Computed values

Ge3 Ni1 Pt5(0 1 0) surface (space group Amm2, No. 38), film thickness 17.3 Å by WC -> density of states within about 0.2 eV of the Fermi energy 0.291 states/eV per atom
Pt2 S1 Se4 Ta1 Te1 (space group Cm, No. 8) by r2SCAN+D3(BJ) -> formation energy per atom -0.50 eV/atom
As2 Mg2 Zn1 (space group P3m1, No. 156) by B3LYP -> theoretical widest band gap in the vicinity of the Fermi level 1.564 eV, theoretical E_gap (HOMO-LUMO) 1.564 eV
Hf1 N4 Ta1 Zr2 (space group P3m1, No. 156), Va_Hf[0], 32-atom supercell, referenced to the pure elements by HSE (remark: doubtful: it includes the strain energy of another functional's geometry) -> E_form 2.44 eV
Al9 Mo3 Ti4 (space group P4/mmm, No. 123), Va_Mo[0] (site 2 of 2), 32-atom supercell, referenced to the pure elements by rSCAN (remark: doubtful: it includes the strain energy of another functional's geometry) -> E_form 1.38 eV
indium metal (In) (space group P4₁32, No. 213) by r²SCAN -> density of states within about 0.4 eV of the Fermi energy 0.406 states/eV per atom
Cu6 Mg1 Zn6(101̄1) surface (space group P6/mmm, No. 191), film thickness 3.8 Å by r²SCAN -> average nearest-neighbor distance 2.475 Å, film thickness (nucleus to nucleus) 2.569 Å, minimum distance between any two atoms 2.397 Å
Co1 Ga1 Ge1(1 0 0) surface (space group P4/nmm, No. 129), film thickness 11.8 Å by GGA-PBEsol -> theoretical bandgap 0.00 eV
Al1 Mo5 Nb6 (space group C2/m, No. 12), Ti_Nb (next to 2 Al, 6 Mo and 6 Nb), 1/12 substitution by r2SCAN+SOC -> density of states within about 0.4 eV of the Fermi energy 0.651 states/eV per atom
Mg1 Pb3 S2 Se2(112̄0) surface (space group R3m, No. 160), film thickness 10.3 Å by GGA-PBEsol -> average nearest-neighbor distance 2.698 Å, film thickness (nucleus to nucleus) 8.758 Å, minimum distance between any two atoms 2.481 Å
C4 Hf5 N1(1 1 0) surface (space group C2/m, No. 12), film thickness 12.3 Å by r²SCAN -> density of states within about 0.2 eV of the Fermi energy 0.238 states/eV per atom
Ga8 S4 Se1 Te3 (space group P1, No. 1), S_Te[0] (site 3 of 3), 32-atom supercell, referenced to the pure elements by PBEsol+D3(BJ) (remark: doubtful: it includes the strain energy of another functional's geometry) -> E_form -0.63 eV
In5Te2SeS2 (space group R-3m) by GGA-PBEsol -> B0 52 GPa
strontium zincate (SrZnO₂) (space group P3₁21, No. 152), (101̄0) surface, film thickness 6.5 Å by GGA-PBEsol -> theoretical lowest direct band-gap energy E_dir 2.132 eV [expt.: SrZnO2 (Pnma): band gap 3.95 eV (nanostructure, optical absorption edge)]
B3 BeSe, substitutional Ag impurity at the Be site, sublattice concentration 1/27 by DD-PBE0 -> theoretical widest band gap in the vicinity of the Fermi level 2.552 eV, largest local magnetic moment (spin contribution) 0.147 μ_B [expt.: undoped BeSe (adamantine, F-43m): band gap 4.3 eV (300 K)]
S1 Se1 Zr1, 2D form by r²SCAN (remark: doubtful) -> ionization energy 6.02 eV
In2Ga5PAs6 (space group R3m), neutral O interstitial, 42-atom cell by LDA -> theoretical E_gap (HOMO-LUMO) 0.000 eV
Sr3Pd4Sn7 (space group P-1), neutral Sn vacancy (5-fold site), 28-atom cell by rMS-RPBEl -> density of states within about 0.4 eV of the Fermi energy 0.444 states/eV per atom
Au1 Ga2 La1 Pt1(1 1 0) surface (space group P4/nmm, No. 129), film thickness 6.6 Å by r²SCAN -> surface energy σ 1.20 J/m^2
LaIn2BiTe4 (space group P2/m) by r²SCAN -> lattice constant a 7.974 Å, length of lattice vector b 4.585 Å, unit-cell edge length c 8.296 Å
Co2 Pd1 Sc3(1 1 0) surface (space group P4/mmm, No. 123), film thickness 8.9 Å by LDA -> density of states within about 0.2 eV of the Fermi energy 0.878 states/eV per atom, largest local magnetic moment (spin contribution) 0.008 μ_B
Al2 Ga3 P5 (space group Imm2, No. 44) by r2SCAN+D3(BJ)-ATM (remark: doubtful: it includes the strain energy of another functional's geometry) -> formation energy per atom -0.60 eV/atom
Cd1 Cu2 S2 Se2 Sn1 (space group C2, No. 5), Br_Se, 1/8 substitution by MACE-MPA-0 (machine-learned potential) -> substitution energy 0.00 eV
Al2 Ga3 In3 Sb8 (space group Cm, No. 8), Fᵢ[0], 48-atom supercell, referenced to the pure elements by r2SCAN+D4+SOC (remark: doubtful: it includes the strain energy of another functional's geometry) -> E_form -2.68 eV
Sn1 Zr2 (space group I4/mmm, No. 139), Va_Sn[0], 27 atoms/cell by GGA-PBEsol (remark: doubtful: the average over energy may be far from the value at the Fermi level itself, and can even change the other way) -> density of states within about 0.4 eV of the Fermi energy 0.855 states/eV per atom
L12 titanium trialuminide (space group Pm3̄m, No. 221) by rev-vdW-DF2 -> density of states within about 0.4 eV of the Fermi energy 0.553 states/eV per atom
rock-salt lead monotelluride, Pt_Pb, 1/16 substitution by SCAN+rVV10 (remark: doubtful: it includes the strain energy of another functional's geometry) -> substitution energy 1.81 eV
Hf4 Ni1 Sn1 (space group P4/mcc, No. 124), Bi_Sn, 1/4 substitution by r²SCAN -> substitution energy 0.69 eV
S1 Se1 W1 (space group Pm, No. 6) by rVV10 -> me* 0.55 m0
KSrSb (space group P63/mmc) by LDA -> cell volume per atom 32.7 A^3/atom
Nb2TaVGe4Sb4 (space group I4mm) by PET-OMat-S (machine-learned potential) -> transverse wave speed cT in a polycrystalline solid 2.875 km/s, θD^el 355.6 K
orthorhombic platinum monosilicide by GGA-PBEsol -> formation energy per atom -0.73 eV/atom [expt.: formation enthalpy -120 kJ/mol (298.15 K)]